| formula | space group | case | functional | volume [Å³/atom] | experimental value |
|---|---|---|---|---|---|
| YSc2SnC | P4/mmm | - | DFT-PBEsol | 19.6 | - |
| IF5 | Cmc2_1 | P = 2 GPa | r2SCAN+D3(BJ) | 14.2 | IF5 (C2/c) at ambient pressure: volume 15.91 Å³/atom (diffraction) |